CsRbClI in R3m, (11-20) surface, 10.2 Å film by LAK → ionization potential 5.43 eV
(001)-oriented HfNbO₄ surface in I4₁/a, 10.4 Å film by r2SCAN → work function 3.68 eV
ordered Hf₀.₅Zr₀.₅Se₃ in Pm by PBE+D3(BJ) → formation energy -1.06 eV per atom
PtNi5 in Cmmm by SevenNet-l3i5 (machine-learned potential) → volume 11.7 Å³ per atom
4H-SnS2 in P63mc, sheet, 4 layers by PBE+D3(BJ) (remark: doubtful) → ionization potential 6.60 eV [lab value: SnS2 (P-3m1): ionisation energy 6.54 eV]
ScMn₂AlC in P4/mmm by PBEsol → net magnetic moment 0.48 μB per atom
LaPt₃Ga₂ in P6/mmm, Al_Ga defect, 16.7% Al by r2SCAN (remark: doubtful) → density of states within about 0.4 eV of the Fermi level 0.365 states/eV per atom
WMoS₃Se in P3m1, Se_S (q = 0) defect (site 2 of 3), 24-atom cell, from the pure elements by LDA (remark: doubtful: it includes the strain energy of another functional's geometry) → formation energy 0.49 eV
AlNbO4 in Pbcn, (010) surface, 11.3 Å film by r2SCAN+rVV10 → ionization potential 7.14 eV
TiSnS₂Se₂ in Pm, 2D slab, 4 layers by r2SCAN+D3(BJ)-ATM (remark: doubtful) → cleavage energy 0.28 J/m²
AlIn₃P₂AsSb in Pm by PET-OMat-S+D3(BJ) (machine-learned potential) → bulk modulus 57 GPa
Hf3S5Se in P3m1, Zr substituting for Hf (site 3 of 3), 1 in 12 by r2SCAN+D3(BJ) → calculated widest gap near the Fermi level 0.890 eV, calculated gap between filled and empty levels 0.890 eV [lab value: undoped Hf3S5Se (alloy, P-3m1): band gap 1.73 eV (300 K, optical absorption edge)]
Ba₂SrSn₃O₉ in P3̄m1 by MACE-MPA-0 (machine-learned potential) → transverse speed of sound in a polycrystal 3.540 km/s, elastic Debye temperature 480.7 K
(010)-oriented SnSi₃CGe₃ surface in Cm, 5.8 Å film by PBEsol → work function 4.88 eV
Bi2O2Se in I4/mmm, (101) surface, 7.4 Å film by PBEsol → electron affinity 3.09 eV
Sc₃InAl₂Sb₆ in P4mm by PBE → density of states within about 0.4 eV of the Fermi level 0.436 states/eV per atom
niobium(IV) selenide (NbSe₂) in P6₃/mmc, V_Se (q = 0) defect, 24-atom cell, Nb-rich by PBE+D3(BJ) → formation energy 1.30 eV
olivine-type magnesium thioaluminate, Ge_Al defect (4-fold site), 1 in 8 by MACE-MPA-0 (machine-learned potential) → substitution energy 2.50 eV
(112̄0)-oriented In₂NP surface in P3m1, 3.9 Å film by HSE06 → calculated band gap 2.44 eV
perovskite KNiF3 in Pm-3m, Tl substituting for K, 1 in 6 by PBEsol → lattice constant a 3.988 Å, mean distance from the doped site to its 12 nearest neighbours 2.854 Å, change in volume per atom 0.915 %
ordered Ta₀.₄Nb₀.₆C in R3̄m, Bi_Ta defect, 1 in 8 by r2SCAN → density of states within about 0.4 eV of the Fermi level 0.304 states/eV per atom
(001)-oriented fcc gold surface, 10.3 Å film by MACE-MPA-0 (machine-learned potential) → surface energy 0.88 J/m² [lab value: Au (fcc, Fm-3m): mean surface energy 1.4 J/m²]
CoAgSn2 in Pmn21, (100) surface, 7.8 Å film by PBE (remark: doubtful: it includes the strain energy of another functional's geometry) → surface energy 0.43 J/m²
(112̄0)-oriented LiNbS₃ surface in R3c, 9.5 Å film by PBE → surface energy 0.23 J/m²
(100)-oriented MgPb surface in Pmma, 8.0 Å film by r2SCAN → work function 3.75 eV
ordered Ge₀.₃₇₅Si₀.₆₂₅ in Cm, Ge_Si (q = 0) defect (site 1 of 5), 32-atom cell, Si-rich by PBE (remark: doubtful: it includes the strain energy of another functional's geometry) → formation energy 0.01 eV
lithium aluminum disulfide (LiAlS₂) in R3m, (112̄0) surface, 11.3 Å film by PBE+D3 → ionization potential 5.95 eV
(112̄0)-oriented ordered InP₀.₅Sb₀.₅ surface in P3m1, 8.9 Å film by HSE06 → calculated band gap 1.55 eV
Sn₃SSe₅ in Cm, 2D slab, 1 layer by HSE06@PBE (remark: doubtful) → ionization potential 6.45 eV
orthorhombic BaCl2 in Pnma, (010) surface, 9.4 Å film by r2SCAN → mean distance to the nearest neighbour 3.042 Å, distance between the film's outermost nuclei 7.989 Å, shortest distance between two atoms 2.979 Å
Ga₂AlN₃ in Imm2, Sn_Ga defect, 10% Sn by PBEsol → calculated widest gap near the Fermi level 1.985 eV, calculated gap between filled and empty levels 0.000 eV [lab value: Ga2AlN3 (alloy, P63mc): band gap 4.09 eV (film, photoluminescence peak)]
Al₄TeSeS₂ in P3m1, V_S (q = 0) defect (site 2 of 2), 72-atom cell by r2SCAN+D3(BJ) → mean outward shift of the defect site's first shell of neighbours -0.163 Å, largest shift of a host atom 0.173 Å